First-principles data

* GaAlPBi [P3m1]: vdW-DF3-opt2 volume per atom 26 A^3/atom
* BaSrH3Cl [C2/m, monoclinic]: optB88-vdW (remark: doubtful) average electron effective mass 0.59 m0
* SiGe7 [P-4m2, tetragonal], -3% strain along [110], no Poisson relaxation: r2SCAN (remark: without LO-TO splitting) maximum zone-center phonon frequency (no LO-TO splitting) 412 1/cm
* LiLa2NbO6 [P21/c]: LDA (remark: doubtful: it includes the strain energy of another functional's geometry) formation energy from the elements -3.4 eV atom⁻¹
* Cu3TaSSe3 [R3m, rhombohedral]: r2SCAN D_calc 5.984 g/cc, mean nearest-neighbor separation 2.364 Å, a-axis length 7.889 Å, cell parameter along the c axis 9.893 Å, ⟨d⟩ from the Cu site to its 4 NNs 2.427 Å
* L12 NbRu3 [Pm-3m], +2% uniaxial strain along [001], other dimensions held: r2SCAN softest optical mode frequency at q = 0 (negative if unstable) 123.9 1/cm
* CsIrSe2 [P63/mmc, hexagonal]: HSE06 calculated direct gap E_g,dir 2.073 eV, harmonic average of the effective mass of holes over crystal directions 0.741 m0, modulus of rigidity (Hill average) 35.41 GPa, isotropic Young's modulus in the Voigt–Reuss–Hill (VRH) scheme 89.31 GPa, c11 138.1 GPa, c12 48.26 GPa
* HfTi2S6 [P-31m, trigonal]: HSE06+D3(BJ) (remark: without LO-TO splitting) maximum zone-center phonon frequency (no LO-TO splitting) 386 1/cm
* CsRbPb2I6 [Pmn21, orthorhombic]: LDA formation energy from the elements -1.3 eV atom⁻¹
* HfCuCd [P4/nmm]: r2SCAN+SOC near-Fermi-level density of states (DOS, window half-width ≈ 0.2 eV) 0.722 states/eV per atom
* Cu2FeI4 [I-42m, tetragonal]: PBEsol near-Fermi-level density of states (DOS, window half-width ≈ 0.4 eV) 0.446 states/eV per atom, largest atomic spin magnetic moment 3.180 Bohr magnetons
* Al3RhGa2 [Immm, orthorhombic]: HSE06 (remark: without LO-TO splitting) maximum zone-center phonon frequency (no LO-TO splitting) 319 1/cm
* Al4P3As [Amm2, orthorhombic], at the lattice parameters of Ga4P3As: optB86b-vdW calculated direct gap E_g,dir 1.441 eV
* Hf3Si5 [P-62m, hexagonal]: HSE06 near-Fermi-level density of states (DOS, window half-width ≈ 0.2 eV) 0.433 states/eV per atom, c11 120.5 GPa, c12 169.7 GPa, c13 101.0 GPa, c33 224.9 GPa, c44 84.62 GPa
* L12 PtPd3, under biaxial strain of -1% in the (001) plane: PET-OMat-S (machine-learned potential) (remark: without LO-TO splitting) maximum zone-center phonon frequency (no LO-TO splitting) 212 1/cm
* delafossite PdCoO2: LDA (remark: without LO-TO splitting) maximum zone-center phonon frequency (no LO-TO splitting) 708 1/cm; vs observed: highest zone-centre phonon 730 cm⁻¹ (delafossite, single crystal)